First-principles data

As measured, LiCl (Fm-3m) has a refractive index of 1.662 (at 589.3 nm, immersion method). As measured, LiCl (rocksalt, Fm-3m) has a refractive index of 1.66 (single crystal). r2SCAN shifted to the HSE06 gap gives wurtzite LiCl an ordinary refractive index at 589 nm of 1.59 and a refractive index n in the crystallographic c direction at λ = 589 nm of 1.60.
DFT (r2SCAN) predicts that Fe₂SbS₃ (Pm, No. 6) has a mean Bader charge on iron atoms of 0.71 e, a mean Bader charge on antimony atoms of 0.57 e and a mean Bader charge on sulfur atoms of -0.66 e.